[r2SCAN+rVV10] PdBi (P63/mmc): atomic volume = 22 Å³ per atom; vs experiment: volume = 22.04 Å³/atom (diffraction)
[r2SCAN+rVV10] La₂ZnSnBi₃ (P-4m2): atomic volume = 30 Å³ per atom
[PBEsol] La2Ni2Zn (Immm): atomic volume = 20 Å³ per atom
[r²SCAN] TaRuPd₂ (I4/mmm): atomic volume = 15 Å³ per atom